Simulation summary

Within PET-OMat-S (machine-learned potential), tungsten diphosphide (WP<sub>2</sub>) (#12) (-1% biaxial strain parallel to (001)) is found to have a volume of 15 Å³/atom. Experiment gives unstrained WP2 (C2/m) a volume of 14.60 Å³/atom (diffraction).
AgNa7O4 (R-3m) was studied in GGA-PBEsol (remark: doubtful), where its mean electronic relative permittivity equals 4.014 and its long-wavelength refractive index (mean over directions) equals 2.004.
TeSe<sub>2</sub> (#96) ((110) biaxial strain, ε<sub>∥</sub> = +2%, ε<sub>⊥</sub> = 0) was studied in GGA-PBE, where its mean electron effective mass equals 0.27 m_e.
Within PET-OMat-S (machine-learned potential), a two-dimensional structure of rhodium dioxide (RhO<sub>2</sub>) (+2% equibiaxial in-plane strain) is found to have an energy relative to the unstrained cell of 10.58 meV/atom and a mean in-plane stress, positive in tension of 3.002 N/m.
CoFe (#8) (+2.4% strain along [100], no Poisson relaxation) was studied in LDA, where its density of states within about 0.2 eV of the Fermi level equals 0.777 states/eV per atom, its spin polarisation near the Fermi level equals -63.48 % and its largest spin moment on one atom equals 2.740 μB. Experimentally, unstrained CoFe (Pm-3m) has an ordered moment of 2.8 μB (for Fe, ordered alloy, approximate, neutron diffraction and magnetization).
FeAl (Pm-3m) was studied in MACE-MPA-0 (machine-learned potential), where its volume equals 12 Å³/atom. Measurements on FeAl (Pm-3m) find a volume of 12.32 Å³/atom (diffraction).
PbZnSe<sub>2</sub> (#156) was studied in rev-vdW-DF2, where its formation energy equals -0.5 eV/atom.
WReS2Te2 (P-6m2) was studied in PBE+D3(BJ), where its density equals 9.163 g/cm³, its mean distance to the nearest neighbour equals 2.558 Å, its lattice constant a equals 3.378 Å, its lattice constant c equals 12.64 Å and its mean distance from the W site to its 6 nearest neighbours equals 2.708 Å.
Within MACE-MPA-0 (machine-learned potential), CuMnSb (I-4m2) (-1% biaxial strain in the (100) plane) is found to have an energy relative to the unstrained cell of 1.145 meV/atom and a mean in-plane stress, positive in tension of -0.986 GPa.
Within GGA-PBE, TaWMo (#42) is found to have a density of states within about 0.2 eV of the Fermi level of 0.493 states/eV per atom and a mean Fermi velocity of 7.450 10⁵ m/s.
Within PET-OMat-S (machine-learned potential), CoNi<sub>3</sub>Si<sub>8</sub> (#47) is found to have a volume of 13 Å³/atom.
CaTl<sub>2</sub>Sn (#123) was studied in GGA-PBEsol, where its formation energy equals -0.3 eV/atom.
V<sub>3</sub>PtB<sub>3</sub> (#63) was studied in GGA-PBE, where its formation energy equals -0.6 eV/atom.
CsI (Fm-3m) (-3% biaxial strain in the (001) plane) was studied in MACE-MPA-0 (machine-learned potential), where its volume equals 55 Å³/atom. Experiment gives unstrained CsI (Pm-3m) a volume of 47.62 Å³/atom (diffraction).
Bi<sub>2</sub>RuFeO<sub>6</sub> (#12) (at 1.5 gigapascals) was studied in r²SCAN, where its calculated band gap equals 0.0 eV.
Within GGA-PBEsol, NaLa<sub>2</sub>FeO<sub>6</sub> (#148) ((11-20) biaxial strain, ε<sub>∥</sub> = +2%, ε<sub>⊥</sub> = 0) (remark: doubtful) is found to have a mean electron effective mass of 1.49 m_e.